BaAl2Sb2O7 (R32, No. 155) by DFT (r2SCAN) -> enthalpy of formation -2.55 eV atom⁻¹
Ti2Te (C2/m, No. 12) by DFT (r2SCAN) -> enthalpy of formation -0.56 eV atom⁻¹
Ni3Si0.5Fe0.5 (Pm-3m, No. 221), disordered solid solution by DFT (r2SCAN) -> enthalpy of formation -0.26 eV atom⁻¹
(Lu0.35Bi0.65)2Sn2O7 (Fd-3m, No. 227), disordered solid solution by DFT (r2SCAN) (remark: The cell didn't keep the structure that is given, since the atoms of one kind of site moved 0.27 Å together, so its values are those of a distorted form) -> enthalpy of formation -2.03 eV atom⁻¹
GaSb0.978N0.022 (F-43m), random alloy by r2SCAN+rVV10 -> enthalpy of formation -0.19 eV atom⁻¹
CuMn3(PO4)4 (Pm, No. 6) by DFT (r2SCAN) -> enthalpy of formation -2.12 eV atom⁻¹
NiAs-type CrTe (P63/mmc) by DFT (r2SCAN) -> enthalpy of formation -0.38 eV atom⁻¹
CuIn0.375B0.625Se2 (I-42d), random alloy by DFT (r2SCAN) -> enthalpy of formation -0.27 eV atom⁻¹
Y2Sc4Al3C3 (C2/c, No. 15) by DFT (r2SCAN) -> enthalpy of formation -0.56 eV atom⁻¹
double perovskite La2NiRuO6 by DFT (r2SCAN) -> enthalpy of formation -2.51 eV atom⁻¹
Al3.5Fe0.5C3 (R-3m, No. 166), disordered solid solution by DFT (r2SCAN) -> enthalpy of formation -0.07 eV atom⁻¹
kilchoanite (Ca3Si2O7) by DFT (r2SCAN) -> enthalpy of formation -3.31 eV atom⁻¹; vs observed: Ca3Si2O7 (P21/c): formation enthalpy = -3928 kJ/mol (298 K)
Bi2S1.875Se1.125 (Pnma, No. 62), disordered solid solution by r2SCAN+rVV10 -> enthalpy of formation -0.44 eV atom⁻¹
(V0.375Ga0.625)2O3 (C2/c, No. 15), disordered solid solution by r2SCAN+U -> enthalpy of formation -2.27 eV atom⁻¹
C17H15IN2O (C2, No. 5) by r2SCAN+rVV10 -> enthalpy of formation -0.07 eV atom⁻¹
CoPdP (P4/nmm, No. 129) by DFT (r2SCAN) -> enthalpy of formation -0.55 eV atom⁻¹
GeSSe (37.5% Se) (Pnma, No. 62), disordered solid solution by r2SCAN+rVV10 -> enthalpy of formation -0.25 eV atom⁻¹
BaScP (P4/nmm, No. 129) by r2SCAN+rVV10 -> enthalpy of formation -1.11 eV atom⁻¹
GdIr2 (Fd-3m) by DFT (r2SCAN) -> enthalpy of formation -0.83 eV atom⁻¹; vs observed: formation enthalpy = -210 kJ/mol, or -0.71 eV/atom (powder, direct synthesis calorimetry)
Mo0.875Cr0.125Te2 (P63/mmc, No. 194), disordered solid solution by r2SCAN+rVV10 -> enthalpy of formation -0.28 eV atom⁻¹
Ca2PtAl (R3m, No. 160) by r2SCAN+rVV10 -> enthalpy of formation -0.69 eV atom⁻¹
MgCoBO4 (Pnma, No. 62) by DFT (r2SCAN) -> enthalpy of formation -2.32 eV atom⁻¹
MgPtSe2 (Immm) by r2SCAN+rVV10 -> enthalpy of formation -0.76 eV atom⁻¹
Ni0.375Mg0.625MoO4 (P2/c, No. 13), disordered solid solution by r2SCAN+U -> enthalpy of formation -2.15 eV atom⁻¹
Sr2LaTa3O11 (Immm, No. 71) by DFT (r2SCAN) -> enthalpy of formation -3.37 eV atom⁻¹
FeAl0.733Si0.267 (P4/mmm, No. 123), disordered solid solution by DFT (r2SCAN) -> enthalpy of formation -0.21 eV atom⁻¹
CdSeTe (50% Te) (P63mc, No. 186), disordered solid solution by r2SCAN+rVV10 -> enthalpy of formation -0.61 eV atom⁻¹
SnIrS4 (C2/m) by r2SCAN+rVV10 -> enthalpy of formation -0.43 eV atom⁻¹
In3.833Sc2.167WO12 (R-3, No. 148), disordered solid solution by DFT (r2SCAN) -> enthalpy of formation -2.51 eV atom⁻¹
HfRuP (P-62m) by DFT (r2SCAN) -> enthalpy of formation -1.14 eV atom⁻¹
LaV0.625Y0.375O3 (Pnma, No. 62), disordered solid solution by r2SCAN+U -> enthalpy of formation -3.45 eV atom⁻¹
Cr0.75Mn0.25Au4 (I4/m, No. 87), disordered solid solution by DFT (r2SCAN) -> enthalpy of formation -0.11 eV atom⁻¹